First-principles data

compound  symmetry  case  functional  remark  result  lab value
PbSn(100)  Pmma  11.9 Å thick film  PBEsol  -  mean nearest-neighbour (NN) spacing 2.891 Å; vertical distance between the film's topmost and bottommost nuclei 10.08 Å; closest atom–atom distance 2.841 Å  -
CoMoS₂Se₂  Cm  -  rev-vdW-DF2  -  DOS near EF (about ±0.2 eV) 0.680 states/eV per atom  -
Ga3AlN4  Cm  (010) surface, 6.3 Å film  PBE  -  electron affinity (EA) 3.63 eV  -
orthorhombic SrSnO3  Pnma  -  HSE06@PBE  -  calculated bandgap 3.04 eV  optical gap = 4.1 eV (roughly, an indirect gap, at an unstated temperature)
CHf₂N₂Nb  Pmm2  -  PBE  doubtful: it includes the strain energy of another functional's geometry  enthalpy of formation -1.31 eV per atom  -
S₄SnTi(110)  Imma  12.5 Å thick film  LDA  -  calculated bandgap 0.38 eV  -
3R-NbS₂  -  sheet, 1L nanosheet  PBE+D3(BJ)  -  mean nearest-neighbour (NN) spacing 2.471 Å; geometric thickness (center to center of the outermost atoms) 3.132 Å; lattice parameter a 3.310 Å  -
InN₄ScY₂  R3̄m  -  PBEsol  -  Debye temperature ΘD from the average sound velocity 584.8 K  -
InS  P6₃/mmc  sheet, thickness of 4 layers  optB86b-vdW  -  ionization potential (IP) 6.05 eV  -
Si₄TiZr  Amm2  -  PET-OMAD-S (machine-learned potential)  -  V/N 15.1 Å^3/atom  -
zinc-blende BP  F-43m  (110) surface, 6.4 Å film  r²SCAN+D3(BJ)  -  ionization potential (IP) 5.98 eV  -
N₄Ta₃W  P6̄m2  Ta_W× center, 32-site supercell  r2SCAN  -  DOS near EF (about ±0.4 eV) 0.206 states/eV per atom  -
InGaS2  Pmn21  (100) surface, 3.8 Å film  HSE06@PBE  -  calculated bandgap 1.92 eV  -
GeO₄Sn  P2/c  V_Sn× center, 24-site supercell  LDA  -  calculated largest eigenvalue gap in the neighborhood of the Fermi level 1.128 eV; calculated energy separation between the highest filled and lowest empty states 0.000 eV  -
Nb₄Se₇Te  P3m1  V_Se× center (site 5 of 7), 36-site supercell  PBE+D3(BJ)  -  average nearest-neighbor outward relaxation at the defect site 0.281 Å; largest displacement magnitude among host-lattice atoms 0.660 Å  -
Ir₂O₇Pb₂  Fd3̄m  V_O× center (4-fold site), 44-atom supercell, referenced to the pure elements  MACE-MPA-0 (machine-learned potential)  -  E_form 0.34 eV  -
Au  Fm-3m  -  RPBE  -  bulk elastic modulus 122 GPa  bulk modulus = 172 GPa (298 K, adiabatic, polycrystalline average)
corundum-type Co₂O₃  -  -  PBEsol  -  harmonic average of the effective mass of holes over crystal directions 3.468 m_0  -
Al₄CuRu(112̄0)  R3̄m  4.1 Å thick film  r2SCAN  -  work function 4.39 eV  -
MgO  R3̄m  N_O center, doped at 1 in 16, biaxially strained by -2.4% in the (111) plane  PBE  -  lattice parameter a 2.931 Å; c-axis lattice parameter 7.472 Å; average of the 6 shortest interatomic distances from the doping site 2.117 Å; volumetric strain based on volume per atom 0.770 %  -
Al₂Se₃  Cc  V_Se× center (site 1 of 3), 30-site supercell  PBEsol  -  average nearest-neighbor outward relaxation at the defect site -0.395 Å; largest displacement magnitude among host-lattice atoms 0.510 Å  -
ferroelectric LiO₃Ta(112̄0)  -  10.4 Å thick film  PBE  -  electron affinity (EA) 3.17 eV  -
AsGa₂N  Cm  -  PBE  -  DOS near EF (about ±0.4 eV) 0.064 states/eV per atom  -
GeSnSSe  R3m  (11-20) surface, 4.0 Å film  LDA  -  calculated minimum direct band gap 1.410 eV  -